Simulation summary

With r2SCAN, we obtain for tetragonal BiCu₃S₄ (I4̄2m) (remark: without LO-TO splitting) a top zone-centre optical mode of 295 cm^-1.
Calculations on trigonal Na₂PtC₂ (P3̄m1) with r2SCAN (remark: without LO-TO splitting) yield a top zone-centre optical mode of 1862 cm^-1. When it is measured, the highest zone-centre phonon is 1845 cm⁻¹ (powder, Raman).
Calculations on monoclinic MnS₃O₉ (Cc) with r2SCAN+U (remark: without LO-TO splitting) yield a top zone-centre optical mode of 1355 cm^-1.
With r2SCAN+rVV10, we obtain for Tl3TaS4 (I-43m) (remark: without LO-TO splitting) a top zone-centre optical mode of 428 cm^-1.